CrRu₃ [Pmmn, no. 59] by HISS -> near-Fermi-level density of states (DOS, window half-width ≈ 0.2 eV) 0.647 states/eV per atom
Fe₅PtPdNi [Imma, no. 74] by PBEsol+DMFT -> maximum PM-phase persistent d-shell moment 2.244 μB, largest instantaneous d-electron local moment 2.608 μB
TlGaF₆ [R3̄, no. 148], +3% biaxial strain in the (0001) plane, other dimensions held by G0W0+BSE -> electron–hole binding energy of the lowest direct excitonic state 1.065 eV, spectral position of the lowest-energy bright exciton 5.891 eV, n at 589 nm including e–h interaction 1.544
Ti4WC4N [R-3m] by HSE06 hybrid DFT -> calculated band gap 0.0 eV
IrGe₄ [P3₁21, no. 152], -3% biaxial strain in the (0001) plane by PET-OMat-S (machine-learned potential) -> volume 17 A^3/atom
CaSc2Ni [P4/mmm] by MACE-MPA-0 (machine-learned potential) -> elastic stiffness coefficient c44 22.18 GPa, νH 0.286, speed of sound (longitudinal, polycrystalline) 4.952 km/s, transverse elastic wave velocity in the polycrystal 2.710 km/s, Debye temperature ΘD from the average sound velocity 314.3 K
SrMgAg2In2 [P-3m1] by r2SCAN meta-GGA -> lattice parameter along the a axis 4.758 Å, unit cell dimension c 7.614 Å, density 6.200 g/cc, mean nearest-neighbour (NN) spacing 2.936 Å
Mg₃SSeTe [Imm2, no. 44] by DFT (PBEsol) -> static εr 8
CoPb₂ [C2/m, no. 12] by HSE06 hybrid DFT (remark: doubtful: it relaxed to a cell whose proportions differ from the given one's by over 8%) -> net magnetic moment μ 0.6 μ_B/atom
LaCoGe₃ [I4mm, no. 107] by SevenNet-l3i5 (machine-learned potential) -> E_f -0.6 eV atom⁻¹
CsNaO₂ [C2/c, no. 15] by HSE06 hybrid DFT -> calculated minimum direct energy gap 3.400 eV, direction-averaged hole mass mh (harmonic mean) 2.660 m₀
VWB4 [Pmmm], +2% uniaxial strain along [100] by HSE06 hybrid DFT -> near-Fermi-level density of states (DOS, window half-width ≈ 0.2 eV) 0.306 states/eV per atom, total energy per atom referenced to zero strain 6.073 meV atom⁻¹, uniaxial stress (+ tensile, − compressive) 11.60 GPa
orthorhombic perovskite CaVO₃, at 8 GPa by DFT (PBEsol) (remark: doubtful) -> volume 10 A^3/atom
BaPd₂AsSb [I4/mmm, no. 139], +4.5% shear strain between [001] and [110] by DFT (PBEsol) -> near-Fermi-level density of states (DOS, window half-width ≈ 0.2 eV) 0.463 states/eV per atom, total energy per atom referenced to zero strain 6.289 meV atom⁻¹, shear stress 2.004 GPa
Nb₃Zr₂W₃ [Immm, no. 71], +1.2% shear strain between [100] and [001] by DFT (PBEsol) -> calculated band gap 0.0 eV
La₂HfN₂S₂ [I4/mmm, no. 139] by MACE-MPA-0 (machine-learned potential) (remark: without LO-TO splitting) -> top zone-centre optical mode 531 cm^-1
Zr₄GaSiC₂ [P6̄m2, no. 187] by r2SCAN meta-GGA -> volume 17 A^3/atom
AuAlTi2O6 [P4/mmm], at 9 GPa by r2SCAN meta-GGA (remark: doubtful: the average over energy may be far from the value at the Fermi level itself, and can even change the other way) -> near-Fermi-level density of states (DOS, window half-width ≈ 0.2 eV) 0.168 states/eV per atom
ZrS [P6₃/mmc, no. 194] by DFT (PBEsol) -> speed of sound (longitudinal, polycrystalline) 6.784 km/s, transverse elastic wave velocity in the polycrystal 3.905 km/s, Debye temperature ΘD from the average sound velocity 501.0 K
Y₃Pd₂Mg [P4/mmm, no. 123], on the lattice of Y3Pd2Al by HISS -> near-Fermi-level density of states (DOS, window half-width ≈ 0.2 eV) 0.648 states/eV per atom
Co₄Ge [C2/c, no. 15], spins ferromagnetic by HSE06 hybrid DFT -> near-Fermi-level density of states (DOS, window half-width ≈ 0.2 eV) 0.306 states/eV per atom, near-EF spin polarization -30.23 %, max. atomic spin moment ms 1.986 μB
Tl₃SeO₄F [I4/mcm, no. 140] by HSE06 hybrid DFT -> density 7.256 g/cc, mean nearest-neighbour (NN) spacing 2.172 Å, lattice parameter along the a axis 7.702 Å, unit cell dimension c 11.96 Å, mean distance between the Tl site and its first-shell neighbors 2.987 Å
Nb₃Co₂Cu [P4/mmm, no. 123] by HSE06 hybrid DFT -> lowest ω_opt(Γ) (< 0 if imaginary) 85.19 cm^-1
In₄AlP₄Sb [Imm2, no. 44] by GAM -> volume 27 A^3/atom
AgScInAl [Pmmm, no. 47], +1.5% uniaxial strain along [010], other dimensions held by r2SCAN meta-GGA -> mean nearest-neighbour (NN) spacing 3.018 Å, minimum distance from Ag to its nearest neighbors 3.018 Å, maximum distance from Ag to its first-shell neighbors 3.040 Å
HfN [P-62m] by DFT-LDA -> near-Fermi-level density of states (DOS, window half-width ≈ 0.2 eV) 0.620 states/eV per atom
Cu₄Al₃ [R3, no. 146] by AM05 -> near-Fermi-level density of states (DOS, window half-width ≈ 0.2 eV) 0.269 states/eV per atom
β-Li₃PO₄ [Pmn2₁, no. 31], -2% uniaxial strain along [100] by DFT (PBEsol) -> calculated band gap 6.0 eV; vs observed: unstrained Li3PO4 (Pnma): optical gap 8.37 eV (single crystal, 78 K, optical absorption edge at K = 100 cm-1)
PbSi₄O₉ [P6̄c2, no. 188] by TM -> conduction-band effective mass 0.91 m₀
CS2 [P42/mnm], at 1 GPa by rVV10 -> lowest ω_opt(Γ) (< 0 if imaginary) 69.12 cm^-1
Fe₃Co₃Mn₂ [Fmmm, no. 69] by DFT (PBEsol) (remark: doubtful; without LO-TO splitting) -> top zone-centre optical mode 298 cm^-1
GeC [R3m, no. 160] by PET-OMat-S+D3(BJ) (machine-learned potential) -> E_f 0.3 eV atom⁻¹